Computed values

crystal	space group	case	theory	result	observed
Ta₂CoNiSi₂	R-3m, rhombohedral	-	r2SCAN meta-GGA	average volume per atom 15.2 Å³/atom	-
GaBNSb	P3m1, trigonal	-	r²SCAN+rVV10	density of states within about 0.4 eV of the Fermi energy 0.137 states/eV per atom	-
Cu2CdSnSe4	Fmm2	-	PET-OMat-S (machine-learned potential)	average volume per atom 25.3 Å³/atom	Cu2CdSnSe4 (I-42m): volume 24.26 Å³/atom (diffraction)
C6H14N2O10	P-1	-	HSE06+D3(BJ)	calculated direct gap Eg,dir 4.585 eV; directional harmonic mean hole mass ⟨1/mh*⟩⁻¹ 2.832 m_0	-
CsMg4Bi3	P4/mmm	-	DFT (PBEsol)	electron effective mass 0.34 m_0	-
K2BaMnV2O8	P-3m1	-	DD-RSH-CAM	calculated energy gap 6.77 eV	-
LaFe₄Al₈	I4/mmm, tetragonal	ferromagnetic (110) planes stacked antiferromagnetically	DFT (PBEsol)	calculated energy gap 0.00 eV	-
TiGeO₄	I4₁/amd, tetragonal	in the ZrGeO₄ lattice	DFT (PBEsol)	elastic constant C13 99.44 GPa; elastic constant C33 338.2 GPa; elastic constant C44 37.71 GPa; ν_VRH 0.295; longitudinal acoustic velocity (polycrystalline average) 6.309 km s⁻¹	-